Simulation summary

[rVV10] monoclinic C2I4O2Pt2 [C2/c]: calculated electronic band gap = 1.4 eV
[r²SCAN] tetragonal YPt2Ge2 [P4/nmm], at 9 GPa: lowest zone-center optical phonon frequency (negative if imaginary) = 57.19 cm⁻¹
[evGW0@PBEsol] palmierite-type Sr3V2O8: calculated Eg (direct) = 6.914 eV; vs experimental value: band gap = 3.45 eV (powder, 295 K, UV-visible diffuse reflectance)
[EAM (force field)] hexagonal Pd2Pb [P63/mmc], (0001) in-plane biaxial strain of -1%: atomic volume = 19 Å³ per atom
[AM05] tetragonal Li2PbGeSe4 [I-42m]: elastic modulus C13 = 30.59 GPa, elastic modulus C33 = 46.47 GPa, elastic modulus C44 = 19.43 GPa, ν (Hill average) = 0.307, longitudinal wave velocity of the polycrystalline aggregate = 3.466 km s⁻¹, vt (polycrystal) = 1.831 km s⁻¹
[GGA-PBEsol] rhombohedral LiLaTe2 [R-3m]: atomic volume = 30 Å³ per atom
[GGA-PBEsol] tetragonal Ti3VRh4 [I4/mmm]: atomic volume = 14 Å³ per atom
[PBEsol+D3] rhombohedral SrAsH [R3m]: calculated electronic band gap = 0.4 eV
[r2SCAN+SOC] trigonal HfPt2Se5Te [P3m1]: N(E) within ~0.2 eV of EF = 0.133 states/eV per atom
[r²SCAN] orthorhombic Nb6MoRu [Fmmm]: N(E) within ~0.4 eV of EF = 0.692 states/eV per atom
[PET-OMat-S (machine-learned potential)] monoclinic In7GaAs4Bi4 [Pm] (remark: without LO-TO splitting): maximum zone-center phonon frequency (no LO-TO splitting) = 194 cm⁻¹
[HSE] orthorhombic Zn2LiGaSe4 [Amm2]: calculated Eg (direct) = 1.201 eV, median optical excitation energy = 6.447 eV
[GGA-PBEsol] orthorhombic La2Ni4RhB4 [Fmmm]: N(E) within ~0.4 eV of EF = 0.572 states/eV per atom
[WC] monoclinic HfTa2CrC4 [C2/m]: N(E) within ~0.2 eV of EF = 0.253 states/eV per atom, spin polarisation in the vicinity of the Fermi level = -14.48 %, largest single-site spin moment (m_max) = 2.269 Bohr magnetons
[HSE] BaAuCu2 [R-3m] (remark: without LO-TO splitting): maximum zone-center phonon frequency (no LO-TO splitting) = 165 cm⁻¹
[optPBE-vdW] CoNi5S8 [F-43m], +0.8% uniaxial strain along [110]: calculated electronic band gap = 0.0 eV
[AFQMC] tetragonal CaB2S4 [I4/m]: energy of cohesion = 4.731 eV/atom
[GGA-PBEsol] orthorhombic MgTiAg4 [Cmmm], ε_[100] = +0.75%, uniaxial: N(E) within ~0.2 eV of EF = 0.486 states/eV per atom, strain energy = 0.546 meV per atom, σ (uniaxial, tension positive) = 1.251 GPa
[r²SCAN] monoclinic AgCu2In5 [Cm], (001) in-plane biaxial strain of -1.6% (remark: doubtful: the k-mesh, or the interpolation on it, may be too coarse): N(E) within ~0.2 eV of EF = 0.318 states/eV per atom
[HSE] trigonal BaFeSbO6 [P312]: calculated electronic band gap = 2.4 eV
[r²SCAN] Hg2ZnS2Se [I4mm]: crystal density = 8.100 g/cm³, mean nearest-neighbour distance = 2.612 Å, lattice parameter a = 3.855 Å, unit-cell parameter c = 16.82 Å, ⟨d⟩ from the Hg site to its 6 NNs = 2.783 Å
[BLYP] hexagonal Fe5Si [P-62m], (0001) in-plane biaxial strain of +0.5%: calculated electronic band gap = 0.0 eV
[MS0] trigonal SrFe2Se6 [P-31m], at 1 GPa: atomic volume = 23 Å³ per atom
[GGA-PBEsol] tetragonal CsZnBi [P4/nmm] (remark: without LO-TO splitting): maximum zone-center phonon frequency (no LO-TO splitting) = 149 cm⁻¹
[GGA-PBEsol] orthorhombic In3Al2B3P8 [P222]: mh* (harmonic average over directions) = 0.241 m_0
[GGA-PBEsol] monoclinic TiNbO4 [C2/m]: atomic volume = 13 Å³ per atom
[GGA-PBEsol] hexagonal Sc6PtS2 [P-62m]: bulk modulus B0 = 92 GPa
[TPSS] CsCl-type CsBr, (110) in-plane biaxial strain of -2.4%: effective mass of electrons = 0.32 m_0
[HSE] rhombohedral Ac2OH4 [R-3m]: calculated electronic band gap = 3.2 eV
[PBEsol+DMFT] IrPtNi3Al5 [P4mm], -1.2% biaxial strain in the (001) plane: maximum PM-phase persistent d-shell moment = 0.058 Bohr magnetons, max. d-shell μ_inst = 0.943 Bohr magnetons, mass enhancement m*/m = 1.104
[GGA-PBEsol] triclinic MgSiAsP [P1], ordering with P1 symmetry, 58% of pairs unlike: mh* (harmonic average over directions) = 0.291 m_0, relative energy vs. I212121 ordering = -0.449 meV per atom
[TM] lacunar spinel Nb4GaS8, at 4 GPa: atomic volume = 18 Å³ per atom; vs experimental value: Nb4GaS8 (F-43m) at ambient pressure: volume = 19.14 Å³/atom (293 K, diffraction)